Calculated properties

| Crystal | Symmetry | System | Theory | Remark | Result | observed |
|---|---|---|---|---|---|---|
| Ge2ZrHfO6 | Amm2 | - | r2SCAN | - | formation enthalpy -2.57 eV/atom | - |
| rock-salt CdTe | Fm-3m | - | r2SCAN | - | density of electronic states g(E) within roughly 0.4 eV on either side of the Fermi level 0.282 states/eV per atom; energy relative to wurtzite 168.5 meV per atom | - |
| MoSe2 | - | sheet | PBE | - | lowest optical phonon frequency at Γ (imaginary shown as negative) 162.3 cm^-1 | - |
| lanthanum ruthenium aluminum oxide (La2RuAlO6) | Fm-3m | - | RPBE | - | net magnetization 0.06 μB per atom | - |
| molybdenum rhenium sulfide (MoReS4) | - | nanosheet | PBE | - | work function 4.46 eV | - |
| strontium cobalt aluminum oxide (Sr2CoAl3O8) | P21 | - | PBE+U | - | formation enthalpy -3.04 eV/atom | - |
| In4Ga3P5As2 | R3m | - | PW91 | - | formation enthalpy -0.29 eV/atom | - |
| AlB3N3Sb | Imm2 | - | rev-vdW-DF2 | - | formation enthalpy -0.44 eV/atom | - |
| titanium tin oxide (TiSnO4) | Pnc2 | uniaxial strain ε = -1.6% along [010] | PBE | - | volume 11.5 Å³ per atom | - |
| strontium aluminum tantalum oxide (Sr2AlTaO6) | P4/mmm | (001) biaxial strain, ε = +1% | PBEsol | - | unit-cell edge length a 3.963 Å; unit-cell parameter c 7.747 Å; crystal density 6.539 g cm⁻³; mean NN distance 2.083 Å; shortest Ta nearest-neighbour distance 1.952 Å; longest center-to-vertex distance in the Ta coordination polyhedron 1.982 Å | - |
| ordered Ba0.5Sr0.5ZrO3 | Amm2 | (100) biaxial strain, ε = +1.6% | HSE06@PBE | - | calculated band gap E_g 5.12 eV | - |
| Ta2N | P-3m1 | -3.6% uniaxial strain along [0001] | PBEsol | - | mean lateral strain ε_lat 1.373 % | - |
| ordered Mg0.25Cd0.5Hg0.25S | P3m1 | - | PBE | - | m_e* 0.11 m₀ | - |
| cubic CsO4Cl | F-43m | +2.4% biaxial strain in the (001) plane | PET-MAD-S 1.6 (machine-learned potential) | without LO-TO splitting | highest optical phonon frequency at Γ 1078 cm^-1 | - |
| NbV3O8 | Cm | - | PBE | - | density of electronic states g(E) within roughly 0.4 eV on either side of the Fermi level 0.415 states/eV per atom; spin polarisation of the electronic states near the Fermi level 90.53 %; largest on-site spin moment 1.460 Bohr magnetons | - |
| intermetallic YGa2 | P6/mmm | uniaxial strain ε = +1.5% along [0001] | PBEsol | - | density of electronic states g(E) within roughly 0.2 eV on either side of the Fermi level 0.400 states/eV per atom; average v_F 6.524 10⁵ m/s; E(ε) − E(0) 1.087 meV per atom | - |
| Na2Zn2CSe | P4mm | - | PBEsol | doubtful | average high-frequency dielectric constant 9.147; static refractive index n(0) averaged over directions 3.024 | - |
| SnSi2O6 | C222 | (001) biaxial strain, ε = +1.5% | rigid-ion Morse (force field) | - | E(ε) − E(0) 2.213 meV per atom; average in-plane normal stress (+ tensile, − compressive) 1.401 GPa | - |
| niobium iron germanide (Nb4FeGe) | P4/mcc | - | PBE | - | largest on-site spin moment 0.000 Bohr magnetons | - |
| α-AlF3 | - | - | r²SCANh | - | calculated band gap E_g 9.55 eV | band gap = 11.0 eV (approximate value) |
| copper tantalum oxide (CuTaO3) | R-3c | - | PBEsol | doubtful | orientationally averaged effective hole mass (harmonic average) 2.165 m₀ | - |
| ordered GaTe0.5Se0.5 | - | nanosheet, in-plane uniaxial ε = +2%, ⊥ shortest lattice translation | LDA | doubtful | electron affinity 4.70 eV | - |
| intermetallic RuFe | Cmmm | - | PBE | - | net magnetization 1.65 μB per atom | - |
| cesium neodymium telluride (CsNdTe2) | R-3m | - | PBEsol | - | crystal density 5.517 g cm⁻³; mean NN distance 3.306 Å; unit-cell edge length a 4.594 Å; unit-cell parameter c 26.30 Å; avg. NN distance at the Cs site (6 neighbors) 3.772 Å | a = 4.614, c = 26.539 Å (single crystal, single-crystal X-ray diffraction) |
| tungsten palladium germanide (WPdGe) | P-62m | - | PBE | - | volume 15.4 Å³ per atom | - |
| strontium magnesium nickel oxide (SrMgNi4O8) | I-4m2 | NM calculation | PBEsol | - | unit-cell edge length a 5.459 Å; unit-cell parameter c 11.56 Å; crystal density 4.574 g cm⁻³; mean NN distance 1.886 Å | - |
| sodium copper palladium fluoride (Na4CuPdF8) | P-1 | (001) biaxial strain, ε = +2.4% | r2SCAN | - | net magnetization 0.07 μB per atom | - |
| ordered Sn0.125Ge0.875 | P-43m | - | PBE | - | lowest optical phonon frequency at Γ (imaginary shown as negative) 62.32 cm^-1 | - |
| AlB3N3P | P3m1 | under 1.5 GPa | GFN1-xTB (tight binding) | - | volume 8.5 Å³ per atom | - |
| ordered Ga0.75Al0.25N | Cm | (100) biaxial strain, ε = +1% | PBE | - | longest center-to-vertex distance in the Al coordination polyhedron 1.932 Å; strain perpendicular to the (100) plane -0.455 % | - |
| ordered In0.5Ga0.5S0.25Se0.75 | R3m | - | PET-OMAD-S+D3(BJ) (machine-learned potential) | - | lowest optical phonon frequency at Γ (imaginary shown as negative) 16.72 cm^-1 | - |
| ScGe2SbTe5 | P3m1 | - | GLLB-SC | - | m_e* 0.58 m₀ | - |